DFT results

Compound & Symmetry & Case & experimental value & Functional & Remark & Result \\
\hline
Pb$_2$ZrHfO$_6$ & P4/mmm, #123 & using the Pb$_2$ZrTiO$_6$ cell parameters & - & hybrid DFT (HSE06) & - & theoretical minimum vertical band gap 3.405 eV \\
InBr & Cmcm, #63 & using the InI cell parameters & unstrained InBr (Cmcm): band gap 2.13 eV (single crystal, 2 K, wavelength-modulated absorption) & DFT (r2SCAN) & - & theoretical bandgap 2.0 eV \\
L12 Pt$_3$Fe & - & - & volume 14.42 Å³/atom (diffraction) & SevenNet-0 (machine-learned potential) & not the ground state & average volume per atom 15 Å³/atom \\
Sr$_2$MnCoO$_6$ & P4/mmm, #123 & biaxially strained by -0.5% in the (110) plane & - & DFT-PBE & - & average DOS within approximately ±0.2 eV of the Fermi level 0.587 states/eV per atom; spin polarisation in the vicinity of the Fermi level 6.98 %; largest atomic spin magnetic moment 2.319 μB; strain energy 0.508 meV/atom; average in-plane normal stress (+ tensile, − compressive) -1.516 GPa \\
Heusler Cu$_2$NiSn & - & - & - & DFT (r2SCAN) & - & average DOS within approximately ±0.2 eV of the Fermi level 0.406 states/eV per atom; mean carrier speed at the Fermi energy 7.908 10⁵ m/s \\
GeSi3O8 & P-4 & +3% uniaxial strain along [100] & - & DFT-PBEsol & - & conduction-band effective mass 0.60 m_0 \\
cubic perovskite KNiF$_3$ & Pm$\bar{3}$m, #221 & +2.4% [110] uniaxial strain, lateral dimensions fixed & - & DFT-PBE & - & net spin moment 0.0 μB per atom \\
GeBiSbTe4 & - & sheet & - & SevenNet-0 (machine-learned potential) & - & enthalpy of formation -0.2 eV/atom \\
LaYO$_3$ & P3m1, #156 & - & - & DFT-PBE & - & theoretical minimum vertical band gap 4.455 eV \\
SrCaTi2O6 & P4/mmm & - & - & MACE-MPA-0 (machine-learned potential) & - & average volume per atom 12 Å³/atom \\
D023 ZrAl3 & I4/mmm & at 8 GPa & - & DFT-PBE & - & average DOS within approximately ±0.2 eV of the Fermi level 0.256 states/eV per atom \\
Al$_6$As$_2$PSb$_3$ & Cm, #8 & - & - & PET-OMat-S (machine-learned potential) & - & average volume per atom 26 Å³/atom \\
SrZnO$_2$ & Pnma, #62 & - & a = 5.84, b = 3.35, c = 11.37 Å (diffraction, on the paper's own axes) & DFT (r2SCAN) & - & a 5.819 Å; length of lattice vector b 3.336 Å; unit cell dimension c 11.33 Å; mass density 5.586 g/cm^3; mean NN distance 2.110 Å \\
AgNiPBr & R3m, #160 & - & - & DFT-PBEsol & - & average DOS within approximately ±0.2 eV of the Fermi level 0.625 states/eV per atom; mean carrier speed at the Fermi energy 2.756 10⁵ m/s \\
Mo$_2$S$_3$Se & P$\bar{3}$m1, #164 & strained +4.5% in shear between [1$\bar{1}$00] and [11$\bar{2}$0] & - & DFT (LDA) & - & theoretical minimum vertical band gap 1.577 eV \\
PbZnS$_2$ & P3m1, #156 & - & - & revPBE & without LO-TO splitting & maximum zone-center phonon frequency (no LO-TO splitting) 284 cm⁻¹ \\